PET-MAD-S 1.6+D3(BJ) (machine-learned potential) gives monoclinic SnGeS2Se2 (Pm, no. 6) an enthalpy of formation of -0.36 eV/atom.
PBE predicts that monoclinic KRbTa2O6 (C2/m, no. 12) (remark: doubtful: it includes the strain energy of another functional's geometry) has an enthalpy of formation of -2.61 eV/atom.
PBEsol predicts that orthorhombic OsSnS (Pmn2_1, no. 31) has an enthalpy of formation of -0.23 eV/atom.
RPBE predicts that trigonal ordered Sn0.25Ge0.375Si0.375 (P3m1, no. 156) (remark: doubtful: it includes the strain energy of another functional's geometry) has an enthalpy of formation of 0.11 eV/atom.
r²SCAN predicts that monoclinic MgCd2Se2S (P2_1, no. 4) has an enthalpy of formation of -1.02 eV/atom.
Measurements on CoP (Pnma) find a formation enthalpy of -146 kJ/mol (298 K). PBE gives CoP (Pnma) (remark: doubtful: it includes the strain energy of another functional's geometry) an enthalpy of formation of -0.59 eV/atom.
PBEsol gives monoclinic Sc3In2GaN6 (C2/m, no. 12) an enthalpy of formation of -0.95 eV/atom.
PBE predicts that Ga6AlInO12 (P1) (remark: doubtful: it includes the strain energy of another functional's geometry) has an enthalpy of formation of -1.85 eV/atom.
LDA predicts that monoclinic Ge5Si7 (Cm, no. 8) has an enthalpy of formation of 0.02 eV/atom.
MACE-MPA-0 (machine-learned potential) gives monoclinic PdHg2Al (Pm, no. 6) an enthalpy of formation of -0.17 eV/atom.
AM05 predicts that triclinic CdZnNbVO7 (P1, no. 1) has an enthalpy of formation of -2.06 eV/atom.
PBE+D3(BJ) gives Hf3TiTe8 (P2/m) an enthalpy of formation of -0.79 eV/atom.
Measurements on Si3N4 (P63/m) find a formation enthalpy of -828 kJ/mol (powder, 298.15 K, fluorine combustion calorimetry). PBEsol+D3(BJ) predicts that β-silicon nitride (remark: doubtful: it includes the strain energy of another functional's geometry) has an enthalpy of formation of -1.34 eV/atom.
PET-OMAD-S (machine-learned potential) gives trigonal AlBN2 (P3m1, no. 156) an enthalpy of formation of -1.06 eV/atom.
r²SCAN gives HfZr2N3 (C2/m) (remark: doubtful: it includes the strain energy of another functional's geometry) an enthalpy of formation of -1.93 eV/atom.
revPBE predicts that trigonal CaMg2Ni3H9 (P-3m1, no. 164) has an enthalpy of formation of -0.24 eV/atom.
PBE gives CdZnTe2 (R3m) (remark: doubtful: it includes the strain energy of another functional's geometry) an enthalpy of formation of -0.34 eV/atom.
LDA predicts that monoclinic Ge4S2TeSe (Cm, no. 8) (remark: doubtful: it includes the strain energy of another functional's geometry) has an enthalpy of formation of -0.21 eV/atom.
LDA gives trigonal hafnium ditelluride (P-3m1, no. 164) an enthalpy of formation of -0.82 eV/atom.
PBE predicts that wurtzite-stannite Li2CdGeS4 (remark: doubtful: it includes the strain energy of another functional's geometry) has an enthalpy of formation of -0.86 eV/atom.
PBE predicts that Al3N2P (P3m1) has an enthalpy of formation of -0.84 eV/atom.
PBE predicts that tetragonal BaSrTa2N2O4 (I-42m, no. 121) has an enthalpy of formation of -2.41 eV/atom.
PBEsol gives orthorhombic Ti3Sn an enthalpy of formation of -0.36 eV/atom.
SevenNet-0 (machine-learned potential) predicts that monoclinic scandium tantalate (C2/c, no. 15) has an enthalpy of formation of -3.18 eV/atom.